Computed values

compound  symmetry  system  theory  remark  magnetic moment [μB/atom]  measured
RuNi5Cu2  P-6m2  at 10 GPa  PBEsol  -  0.4  -
Ca2RuPtO6  C2/m  -  HSE03  -  0.2  -
Fe2NiSi  P4/mmm  -  PBEsol  -  1.0  Fe2NiSi (inverse Heusler, Hg2CuTi type, F-43m): saturation moment per atom 1.025 μB (SQUID magnetometry)
FeVO4 (iron vanadate)  C2/m  -  AM05  not the ground state  0.8  -
FeAg2ZnO4  P2/m  parallel magnetic moments  BEEF-vdW  -  0.3  -
CoFeAl  I4mm  -  LDA (VWN)  -  1.0  -
SnReS4  C2/m  at 4 GPa  LDA+SOC  -  0.0  -
Cs2RuI6  Fm-3m  -  PBEsol+SOC  -  0.2  -
V2Co4PtGeSi4  I4mm  at 5 GPa  r²SCAN  -  0.3  -
ReCl6 (rhenium hexachloride)  P-31m  -  LDA  doubtful: the smearing may have much effect on the result  0.0  -
Fe6N  P-31m  -  r²SCAN  -  2.4  -
Mn3Co4Pt  P-4m2  -  r²SCAN  doubtful  0.7  -
MnTiVSe4  Cm  up-down-up-down spin configuration  HSE06  -  0.0  -
Mn3Ge  Pm-3n  fixed Mo3Ge cell  LDA (VWN)  -  1.9  unstrained Mn3Ge (D0_22, I4/mmm): saturation moment per atom 0.23 μB (298 K, composition Mn3.4Ge)
CdMoF6  R-3  -  PBEsol  -  0.2  -
HoSe (holmium monoselenide)  I4/mmm  +2% [100] uniaxial strain  WC  -  0.0  -